Computed values

B2NP (space group P-6m2) (at 1 GPa) was studied in HSE06, where its calculated band gap equals 0.75 eV.
Within PBEsol, ZnPbO2 (space group P4/nmm) (+1% isotropic strain within the (001) plane) is found to have a calculated band gap of 0.27 eV.
Ta2HfC3 (space group C2/m) (+3% axial strain in the [010] direction) was studied in PBE, where its calculated band gap equals 0.00 eV.
GeSi2O6 (space group C2) (+3.6% biaxial strain in the (010) plane) was studied in PBEsol, where its calculated band gap equals 4.11 eV.
A sheet of Al5Ga3Te4Se4 (-1.6% biaxial strain in its plane) was studied in HSE06@PBE, where its calculated band gap equals 1.74 eV.
Within PBE, SnHfPb2O6 (space group I4mm) is found to have a calculated band gap of 2.44 eV.
TiMgSe3 (space group Cm) was studied in LDA, where its calculated band gap equals 0.00 eV.
Within HSE06, TiSnPb2O6 (space group Pmm2) is found to have a calculated band gap of 3.08 eV.
HfZr3O8 (space group Amm2) (+1% uniaxial strain along [100]) was studied in HSE06@PBE, where its calculated band gap equals 6.13 eV.
Within PBE0@PBE, Tl3F2Br (space group P-6m2) is found to have a calculated band gap of 3.53 eV.
Within optB86b-vdW, a sheet of WTe2 (+1% biaxial strain in its plane) is found to have a calculated band gap of 1.03 eV.
Al2GaN3 (space group P3m1) was studied in PBE+D3, where its calculated band gap equals 2.97 eV. In experiments on Al2GaN3 (alloy, P63mc), the band gap is 4.87 eV (film, optical transmittance and reflectance).
Within rev-vdW-DF2, Sc3AlN4 (space group Pmmm) is found to have a calculated band gap of 0.28 eV.
Within LAK, SiC (space group P63mc) is found to have a calculated band gap of 2.79 eV. Measurements on SiC (2H, P63mc) find a band gap of 3.3 eV (298 K, indirect, approximate).
MoSeTe (space group P6_3mc) (+1% (0001) biaxial strain, out-of-plane dimension fixed) was studied in GW (G0W0@PBE), where its calculated band gap equals 0.89 eV.
Within LDA, Ta3ZrSi4 (space group Pmm2) (pressure: 8 GPa) is found to have a calculated band gap of 0.00 eV.